Simulation summary

PBE0 run on SnZrHfS3Se3 in Cm finished: calculated Eg (direct) = 2.234 eV, median energy of optical transitions = 5.878 eV
DFT-r2SCAN run on ordered Sn0.5Ge0.5 in C2/m, under biaxial strain of -2.4% in the (010) plane finished: maximum first-shell bond length around germanium = 2.555 Å
MS1 run on Al8Pt2Rh3Ir3 in Fmm2, Fmm2 atomic arrangement with 43% mixed pairs (remark: doubtful: it includes the strain energy of another functional's geometry) finished: ΔE relative to the Fmm2 ordered structure (57% unlike pairs) = -2.006 meV atom⁻¹
DFT-PBEsol run on LuGeNO2 in Imma finished: calculated Eg (direct) = 1.575 eV
DFT-PBEsol run on NbSi in P63/mmc finished: ΔHf = -0.42 eV/atom
MACE-MPA-0 (machine-learned potential) run on CsLi2AsI6 in R-3 (remark: without LO-TO splitting) finished: highest optical phonon frequency at Γ = 222 cm-1
LAK run on AgV3 in Pm-3m (remark: doubtful: it includes the strain energy of another functional's geometry) finished: ΔHf = 0.50 eV/atom
PET-MAD-S 1.6 (machine-learned potential) run on In5As3S3 in Pmm2 finished: Hill-averaged shear modulus GH = 14.13 GPa, E_VRH = 37.17 GPa, Poisson's ratio νH in the Hill approximation = 0.315, polycrystalline longitudinal elastic wave velocity vl = 3.325 km/s, polycrystalline transverse sound velocity = 1.727 km/s, elastic Debye temperature θD = 188.4 K
DFT-r2SCAN run on AlGa2In4P7 in R3m, +1% strain applied along the [1-100] axis finished: hole conductivity effective mass (directional harmonic mean) = 0.229 m0, strain energy per atom = 0.747 meV atom⁻¹, axial stress under uniaxial loading (tensile positive) = 1.067 GPa
DFT-PBEsol run on Sr2ScO3F in P4/nmm finished: calculated Eg (direct) = 3.903 eV
r2SCAN+SOC run on In4Au9 in P-43m, under biaxial strain of +3% in the (001) plane finished: calculated VBM–CBM gap = 0.00 eV
DFT-HSE06 run on CuRb4CsSb2 in R-3m finished: lattice constant a = 6.259 Å, cell parameter along the c axis = 29.32 Å, ρ_calc = 3.915 g/cm^3, average nearest-neighbor distance ⟨dNN⟩ = 3.289 Å, minimum distance from Cu to its nearest neighbors = 2.510 Å, maximum first-shell bond length around copper = 2.510 Å
MACE-MPA-0 (machine-learned potential) run on BiLaO3 in P-3m1 finished: atomic volume = 16.2 Å^3/atom
vdW-DF3-opt2 run on rocksalt cadmium monoxide, under biaxial strain of +1% in the (001) plane finished: electronic DOS in a window of about ±0.2 eV centered on the Fermi energy = 0.225 states/eV per atom, mean Fermi velocity ⟨vF⟩ = 2.234 10⁵ m/s, strain energy per atom = 1.493 meV atom⁻¹, direction-averaged in-plane stress σip (positive for tension) = 1.852 GPa
PET-OMat-S (machine-learned potential) run on Ca3In2As4 in C2/m finished: bulk modulus K = 37 GPa
mBEEF run on BiAlTe in Pnma finished: median energy of optical transitions = 3.588 eV
EV93 run on Na4Ga4As3P in P1 finished: hole conductivity effective mass (directional harmonic mean) = 0.575 m0
DFT-PBEsol run on Li3SbTe4 in Cmmm finished: electronic DOS in a window of about ±0.2 eV centered on the Fermi energy = 0.212 states/eV per atom
TM run on Fe2USi2 in I4/mmm, (001) in-plane biaxial strain of +2.25%, no out-of-plane cell relaxation finished: electronic DOS in a window of about ±0.2 eV centered on the Fermi energy = 0.762 states/eV per atom, spin polarisation of the electronic states near the Fermi level = 36.15 %, largest on-site spin moment = 1.731 μ_B, strain energy per atom = 10.87 meV atom⁻¹, direction-averaged in-plane stress σip (positive for tension) = 7.122 GPa
MACE-MPA-0 (machine-learned potential) run on Ga3Ni4Ca in R-3m finished: Hill-averaged shear modulus GH = 32.56 GPa, E_VRH = 87.18 GPa, elastic tensor component C11 = 163.3 GPa, elastic tensor component C12 = 96.69 GPa, elastic tensor component C13 = 50.15 GPa, elastic tensor component C33 = 118.3 GPa
DFT-HSE06 run on BaSb4O6 in P4/mmm, on the lattice of BaV4O6 finished: calculated VBM–CBM gap = 0.00 eV
r2SCAN+D3(BJ) run on C10H6As4O4 in Fmmm, under biaxial strain of -2.4% in the (001) plane finished: lattice constant a = 6.330 Å, cell length b = 11.59 Å, cell parameter along the c axis = 18.41 Å, ρ_calc = 2.409 g/cm^3, average nearest-neighbor distance ⟨dNN⟩ = 1.272 Å, minimum distance from H to its nearest neighbors = 0.973 Å
DFT-HSE06 run on Cu5Fe3 in P2/m finished: magnetization M = 0.00 μB per atom
HSE06+BSE run on scheelite-type barium tungsten oxide in I41/a, under biaxial strain of -2% in the (100) plane finished: Eb^exc of the direct-exciton ground state = 1.972 eV, lowest optically allowed excitonic transition energy = 4.674 eV, refractive index n at 589 nm with electron-hole interaction = 1.932 [experimental value: unstrained BaWO4 (I41/a): refractive index = 1.84]
DFT-PBEsol run on SrRh2O6 in P-31m finished: electronic DOS in a window of about ±0.2 eV centered on the Fermi energy = 0.908 states/eV per atom, spin polarisation of the electronic states near the Fermi level = 8.41 %, Hill-averaged shear modulus GH = 37.28 GPa, E_VRH = 99.02 GPa, elastic tensor component C11 = 211.7 GPa, elastic tensor component C12 = 128.2 GPa
M06-SX run on Cd5HgS3Te3 in Cm, -0.8% biaxial strain in the (001) plane finished: calculated VBM–CBM gap = 1.13 eV
SevenNet-0 (machine-learned potential) run on AuAgCl6 in P312 finished: minimum optical phonon frequency ω_min at the Γ point (imaginary modes negative) = 25.85 cm-1
HSE12 run on AuCsSe2 in P4/mbm, pressurized to 2 GPa finished: calculated VBM–CBM gap = 1.98 eV
PET-OMat-S (machine-learned potential) run on NiSn4 in P3121, on the lattice of IrSn4 finished: bulk modulus K = 53 GPa
LDA (VWN) run on RuCo4Si5 in Cmmm finished: electronic DOS in a window of about ±0.2 eV centered on the Fermi energy = 0.731 states/eV per atom, spin polarisation of the electronic states near the Fermi level = -17.03 %, largest on-site spin moment = 0.335 μ_B
BEEF-vdW run on hemusite (MoSnCu6S8), pressurized to 4 GPa finished: calculated Eg (direct) = 0.877 eV
DFT-r2SCAN run on ordered Hf0.25Zr0.25Ti0.5CuSi2 in I4mm, shear strain of +1.5% between the [110] and [001] directions finished: electronic DOS in a window of about ±0.4 eV centered on the Fermi energy = 0.385 states/eV per atom, strain energy per atom = 1.201 meV atom⁻¹, shear stress σs = 1.784 GPa